Calculated properties

C15 YFe₂
functional: r²SCAN
average volume per atom: 16.6 Å³/atom

Cs₂Ba₃(P₂O₇)₂ (P2₁2₁2₁)
functional: PBE+D3
average volume per atom: 17.8 Å³/atom
experiment: volume = 17.60 Å³/atom (296 K, diffraction)

beta-Ga₂Se₃ (Cc)
functional: r²SCAN+D4
average volume per atom: 24.7 Å³/atom
experiment: volume = 24.56 Å³/atom (diffraction)

double perovskite Ba₂ZnWO₆
functional: BEEF-vdW
average volume per atom: 13.9 Å³/atom
experiment: volume = 13.37 Å³/atom (diffraction)

lillianite Pb₃Bi₂S₆
functional: vdW-DF-cx
average volume per atom: 25.5 Å³/atom
experiment: volume = 25.89 Å³/atom (diffraction)

inverse spinel MgFe₂O₄ (Imma)
functional: revPBE+D3
remark: D3 may have made this false
average volume per atom: 10.4 Å³/atom
experiment: MgFe2O4 (P4122): volume = 9.98 Å³/atom (diffraction)

In6S7 (P21/m)
functional: r²SCAN+rVV10
average volume per atom: 22.9 Å³/atom
experiment: volume = 22.86 Å³/atom (diffraction)

Hg3AsS4Br (P63mc)
functional: MS2
average volume per atom: 26.0 Å³/atom

B2 ScAl (Pm-3m)
functional: AM05
average volume per atom: 18.7 Å³/atom

3C-SiC
functional: r²SCAN, at 300 K with vibrations
average volume per atom: 10.4 Å³/atom
experiment: volume = 10.35 Å³/atom (diffraction)

ZnAs (Pbca)
functional: optB88-vdW
average volume per atom: 20.1 Å³/atom
experiment: volume = 19.49 Å³/atom (300 K, diffraction)

Ag2CrO4 (Pnma)
functional: RPBE
remark: it relaxed far from the starting structure
average volume per atom: 21.2 Å³/atom
experiment: volume = 13.99 Å³/atom (diffraction)